Computed values

Calculations on Ca$_3$BaO$_4$ (space group Pm$\bar{3}$m) with DFT-r2SCAN yield a computed lowest direct band-gap energy E$_{dir}$ of 2.758 eV. With PBEsol+DMFT, we obtain for MnIr$_5$V$_2$ (space group Amm2) (on the lattice of Ta2Ir5Mn) a computed bandgap of 0.00 eV. With r2SCAN+rVV10, we obtain for PtCrHf$_2$ (space group P4/mmm) (remark: doubtful: it includes the strain energy of another functional's geometry) an E$_f$ of -0.53 eV atom⁻¹. With DFT (LDA), we obtain for GaIn$_2$SbAs$_4$ (space group I$\bar{4}$2m) (remark: doubtful: it includes the strain energy of another functional's geometry) an E$_f$ of -0.02 eV atom⁻¹. With DFT-PBEsol, we obtain for HfCo$_2$NiO$_6$ (space group R3) (+1.6% biaxial strain in the (0001) plane) a strain component in the direction normal to (0001) of -2.204 %. Calculations on Ba2AgTl4Al3 (space group P-4m2) with DFT-HSE06 yield a volume of 27.6 A^3/atom. With DFT (LDA), we obtain for CoIr$_2$W (space group I4/mmm) (spins 90° spiral) a magnetic moment of 0.00 μB/atom. With DFT-PBEsol, we obtain for InScSi$_2$O$_7$ (space group Imma) (-3% biaxial strain in the (001) plane) a computed bandgap of 2.87 eV. Calculations on AlCu$_6$Co (space group P4/mmm) with DFT-r2SCAN (remark: doubtful: it includes the strain energy of another functional's geometry) yield an E$_f$ of -0.04 eV atom⁻¹. Calculations on Co$_6$NbTa (space group Pmm2) with MACE-MPA-0 (machine-learned potential) yield a volume of 12.3 A^3/atom. Calculations on LaZrSbO6 (space group P312) with DFT-r2SCAN (remark: without LO-TO splitting) yield a highest phonon wavenumber at q = 0 (without LO–TO splitting) of 664 cm^-1. Calculations on Sc2PtCu2 (space group I4/mmm) with DFT-r2SCAN yield an E$_f$ of -0.69 eV atom⁻¹. Calculations on Gd2O3 (space group P-4m2) with DFT-HSE06 yield a largest atomic spin magnetic moment of 6.842 μB. Calculations on Li$_2$RbAgTe$_2$ (space group P4mm) with DFT-r2SCAN (remark: without LO-TO splitting) yield a highest phonon wavenumber at q = 0 (without LO–TO splitting) of 392 cm^-1. Calculations on CuNbS3 (space group R-3) with DFT (LDA) yield an E$_f$ of -0.78 eV atom⁻¹. Calculations on In4Al3P4As3 (space group R3m) with DFT-r2SCAN yield a computed bandgap of 1.26 eV. With rev-vdW-DF2, we obtain for Ga$_4$S$_3$Se$_2$Te (space group Cm) an E$_f$ of -0.50 eV atom⁻¹. Calculations on Sc$_4$GeTe$_3$ (space group Cmmm) (Immm order with 42% unlike pairs) with DFT-r2SCAN yield a volumetric mass density of 5.365 g/cm3, a mean NN distance of 2.806 angstrom, a cell length a of 8.280 angstrom, a lattice parameter b of 11.64 angstrom and a c-axis length of 4.080 angstrom. With DFT-r2SCAN, we obtain for Hf2Nb2B3 (space group C2/m) (-1% biaxial strain in the (001) plane) a volume of 14.5 A^3/atom. Calculations on ZnCd$_3$Se$_4$ (space group R3m) with Stillinger-Weber (force field) yield an elastic stiffness coefficient c$_{44}$ of 25.80 GPa, a VRH Poisson's ratio of 0.274, a longitudinal sound velocity v$_l$ (polycrystalline) of 4.140 km/s, an aggregate shear-wave velocity V$_S$ of 2.310 km/s and a Debye temperature from elastic constants of 257.4 K. With DFT (LDA), we obtain for Pt$_3$Fe (space group I4/mmm) a M$_{orb}$ for the most magnetic atomic species of 0.093 μB. Calculations on SnSeO (space group P3$_1$) (+0.5% biaxial strain in the (0001) plane) with DFT (LDA) yield a harmonic average of the effective mass of holes over crystal directions of 1.260 m0. With MACE-MPA-0 (machine-learned potential), we obtain for PtCoFe (space group P6$_3$/mmc) (at 3 GPa) a volume of 12.9 A^3/atom. With r2SCAN+D3(BJ), we obtain for Nb$_3$TiS$_8$ (space group P$\bar{3}$m1) (-3% biaxial strain in the (0001) plane, other dimensions held) a DOS near E$_F$ (about ±0.4 eV) of 0.423 states/eV per atom, an energy relative to the unstrained structure of 25.34 meV per atom and an average of the two in-plane principal stresses (tension taken as positive) of -7.231 GPa. With DFT-HSE06, we obtain for Bi$_2$O$_2$Se (space group I4/mmm) a volume of 18.4 A^3/atom. As measured, it has a volume of 18.49 Å³/atom (diffraction). With DFT-r2SCAN, we obtain for SrCdGe2As4 (space group P1) a volumetric mass density of 5.207 g/cm3, a mean NN distance of 2.546 angstrom, a cell length a of 6.726 angstrom, a lattice parameter b of 6.841 angstrom, a c-axis length of 14.12 angstrom and a mean bond length between the Sr site and its 4 nearest neighbours of 3.171 angstrom. Calculations on MnMgTeO$_6$ (space group P312) (at 6 GPa) with DD-r2SCANH (remark: not the ground state) yield a computed bandgap of 4.32 eV. With DFT (LDA), we obtain for CSi$_5$ (space group R32) (+1% biaxial strain in the (0001) plane, other dimensions held) (remark: doubtful: the gap is so narrow that the bands may be crossed or inverted) a computed lowest direct band-gap energy E$_{dir}$ of 0.907 eV. With DFT-r2SCAN, we obtain for Ru$_2$O$_3$ (space group Cmcm) (on the lattice of Fe2O3) a mean NN distance of 2.055 angstrom and a Ru-site bond distance averaged over the first neighbor shell of 2.150 angstrom. Calculations on NbYSe$_4$ (space group C2/c) with DFT-r2SCAN yield a Se-site bond distance averaged over the first neighbor shell of 2.538 angstrom. With WC, we obtain for Pt$_7$Cr (space group Fm$\bar{3}$m) a magnetic moment of 0.43 μB/atom. With PBEsol+DMFT, we obtain for MnMg$_3$O$_4$ (space group Pmmm) (-0.8% biaxial strain in the (010) plane) a computed bandgap of 4.09 eV.